BaPt2Cu2 in I4/mmm was studied in AM05, where its formation energy equals -0.20 eV atom⁻¹.

Within r2SCAN+D3(BJ)-ATM, AuO2Rb in Cmcm, orthorhombic is found to have a mean atomic volume of 21.0 A^3/atom. Experiment gives it a volume of 20.89 Å³/atom (diffraction).

Within DFT (r2SCAN), AlIn3Mg2Y6 in I4mm, tetragonal is found to have a mean atomic volume of 26.2 A^3/atom.

Within DFT (PBEsol), Cl6PbRb2 in P-3m1, trigonal (remark: doubtful) is found to have a mean electronic dielectric constant ε∞ of 3.407 and a long-wavelength index of refraction (isotropic average) of 1.846.